DFT results

trigonal HfSn₂S₂Se₄ in P3m1, #156, chlorine incorporated on the sulfur sublattice (next to 3 Hf), 1 out of 8 by HSE06+D3(BJ) (remark: doubtful) → theoretical widest gap near the Fermi level 0.972 eV
rhombohedral LaAlO3 in R-3c, Eu substituting for La, 1 in 8 by HSE06 → theoretical widest gap near the Fermi level 3.565 eV, theoretical gap between filled and empty levels 1.918 eV, net spin moment of the cell 6 μB, largest spin moment on one atom 5.923 μB; vs expt.: undoped LaAlO3 (R-3c): band gap 5.6 eV (single crystal, optical measurement)